Calculated properties

Formula & Space group & Case & Theory & Remark & Incompressibility [GPa] & experiment \\
\hline
FeRhAl2 & Fm-3m & on the lattice of LiRhAl2 & DFT (PBEsol) & - & 140 & - \\
Ge3Si3N8 & R3 & - & PET-OMat-S+D3(BJ) (machine-learned potential) & - & 224 & - \\
Zn4ZrBi2As2 & P4/mmm & - & MACE-MPA-0 (machine-learned potential) & - & 50 & - \\
TaLaPb$_2$O$_6$ & C2/m, No. 12 & - & MACE-MPA-0+D3(BJ) (machine-learned potential) & - & 123 & - \\
ordered CsI$_{0.5}$Br$_{0.5}$ & Fm$\bar{3}$m, No. 225 & - & DFT (PBEsol) & - & 14 & - \\
V$_6$PN$_2$ & P$\bar{3}$1m, No. 162 & - & MACE-MPA-0 (machine-learned potential) & - & 201 & - \\
cubic TiSrO$_3$ & Pm$\bar{3}$m, No. 221 & - & DFT (PBE) & - & 171 & bulk modulus 174 GPa (perovskite, isotropic aggregate) \\
YGa2AlO6 & Cm & - & SevenNet-0 (machine-learned potential) & - & 138 & - \\
Al$_2$Co & Cmmm, No. 65 & - & DFT-LDA & - & 158 & - \\
WTiSi$_4$ & Amm2, No. 38 & - & MACE-MPA-0 (machine-learned potential) & doubtful: it relaxed to a cell whose proportions differ from the given one's by over 8% & 141 & - \\
AlInN2 & R-3m & - & PET-MAD-S 1.6 (machine-learned potential) & - & 225 & - \\
YGdO$_2$ & R3m, No. 160 & - & MACE-MPA-0 (machine-learned potential) & - & 83 & - \\
CoIrCuTa & Pmmm, No. 47 & - & PET-OMat-S (machine-learned potential) & - & 237 & - \\
Y2ScInN4 & I4/mmm & - & SevenNet-l3i5 (machine-learned potential) & - & 155 & - \\
cubic perovskite TiCaO$_3$ & - & - & DFT (PBEsol) & - & 189 & TiCaO3 (Pnma): bulk modulus 167.1 GPa (polycrystal, pulse-echo ultrasonics) \\
L12 AlCu$_3$ & - & - & DFT (PBE) & - & 132 & - \\